## monoclinic Cr3NbO8 in Pm, no. 6
DFT (PBE) results
theoretical E_gap: 0.00 eV

## tetragonal O6PbSnSrTi in P4/mmm, no. 123
vdW-DF-C09 results
theoretical E_gap: 1.81 eV

## orthorhombic InN2P in Pmmn, no. 59, in the InBN2 lattice
rev-vdW-DF2 results
theoretical E_gap: 0.00 eV

## C54 titanium disilicide, +2% uniaxial deformation along [010]
r2SCAN meta-GGA results
theoretical E_gap: 0.00 eV
experimental value: unstrained TiSi2 (Fddd): band gap 0 eV (a metal, no gap)

## orthorhombic ordered Mg0.5Zn0.5Se in Pmc21, no. 26
PBE+D3(BJ) results
theoretical E_gap: 1.95 eV

## S8Sn3Ti, 2D form, in the ZrSn3S8 lattice
GLLB-SC results
theoretical E_gap: 1.47 eV

## orthorhombic ordered Ba0.5Sr0.5ZrO3 in Amm2, no. 38, in the BaSrTi2O6 lattice
DFT (PBEsol) results
theoretical E_gap: 3.39 eV

## orthorhombic Co2MnNi in Pmm2, no. 25
DFT (PBEsol) results
theoretical E_gap: 0.00 eV